{"formula": "W2S3Se", "sg": "P3m1, no. 156", "xc": "DFT-PBE", "hole conductivity effective mass (directional harmonic mean) [m₀]": 0.747}
{"formula": "Ga3AlPAs3", "sg": "Amm2, no. 38", "case": "-0.8% uniaxial strain along [010]", "xc": "GFN1-xTB (tight binding)", "V/N [Å^3/atom]": 23}
{"formula": "B2 AuZn", "sg": "Pm-3m", "xc": "PET-OMat-S (machine-learned potential)", "remark": "without LO-TO splitting", "highest Γ-point phonon frequency [1/cm]": 129}
{"formula": "WMoSe4", "case": "nanosheet, on the lattice of WMoS4", "xc": "DFT-PBE", "CBM depth below vacuum [eV]": 3.6}
{"formula": "CaFeReO6", "sg": "Pc", "xc": "DFT (r2SCAN)", "largest atomic spin magnetic moment [μ_B]": 4.090}
{"formula": "wurtzite InP", "xc": "DFT-PBE", "incompressibility [GPa]": 61, "experimental value": "InP (cubic, F-43m): bulk modulus = 71 GPa"}
{"formula": "delafossite CuInO2", "sg": "R-3m, no. 166", "case": "-0.8% biaxial strain in the (10-10) plane", "xc": "DFT-PBE", "V/N [Å^3/atom]": 14, "experimental value": "unstrained CuInO2 (R-3m): volume = 13.60 Å³/atom (diffraction)"}
{"formula": "Mg6SnZnSe8", "sg": "C2/m, no. 12", "case": "-3% biaxial strain in the (001) plane, other dimensions held", "xc": "DFT-PBE", "remark": "doubtful: the gap is so narrow that the bands may be inverted", "electron effective mass m* [m₀]": 0.28}
{"formula": "TiVSi2", "sg": "R-3m, no. 166", "xc": "PET-MAD-S 1.6 (machine-learned potential)", "V/N [Å^3/atom]": 15}
{"formula": "NiSi2", "sg": "Fm-3m, no. 225", "xc": "DFT-PBEsol", "unit-cell parameter a [Å]": 5.390, "ρ_calc [g/cm³]": 4.871, "average nearest-neighbour interatomic distance [Å]": 2.334, "minimum nearest-neighbour distance for Ni [Å]": 2.334, "experimental value": "a = 5.416 Å (cubic), density = 4.89 g/cm³ (cubic)"}
{"formula": "SiC", "sg": "P63mc", "case": "+1.6% biaxial strain in the (0001) plane", "xc": "DFT-PBE", "hole conductivity effective mass (directional harmonic mean) [m₀]": 0.520, "energy relative to the unstrained structure [meV atom⁻¹]": 9.276, "mean in-plane stress σ∥ (positive = tensile) [GPa]": 8.658, "experimental value": "unstrained SiC (phase not stated): hole mass = 1 m_e (mean value)"}
{"formula": "WMo3S3Te5", "sg": "Pm, no. 6", "case": "-0.8% biaxial strain in the (001) plane", "xc": "rev-vdW-DF2", "hole conductivity effective mass (directional harmonic mean) [m₀]": 2.371, "energy relative to the unstrained structure [meV atom⁻¹]": 1.805, "mean in-plane stress σ∥ (positive = tensile) [GPa]": -1.483}
{"formula": "PtAu3Bi2Sn2", "sg": "P3m1, no. 156", "xc": "PW91", "total density of states (TDOS) at EF [states/eV per atom]": 0.438}
{"formula": "RuCo2Cu", "sg": "C2/m", "case": "+1.2% uniaxial strain along [010]", "xc": "DFT-PBEsol", "remark": "not the ground state", "unit-cell parameter a [Å]": 8.329, "unit cell dimension b [Å]": 2.560, "unit cell dimension c [Å]": 4.359, "ρ_calc [g/cm³]": 10.26, "average nearest-neighbour interatomic distance [Å]": 2.501, "smallest first-neighbour distance of ruthenium [Å]": 2.504}
{"formula": "In6Ga2Se5S3", "sg": "Pm, no. 6", "case": "-1.6% biaxial strain in the (001) plane", "xc": "PBEsol+D3(BJ)", "calculated band gap [eV]": 0.8}
{"formula": "Ag2Cu2OS", "sg": "Cmm2, no. 35", "xc": "DFT-PBE", "remark": "doubtful", "relative permittivity εr (electronic contribution, averaged over directions)": 7.409}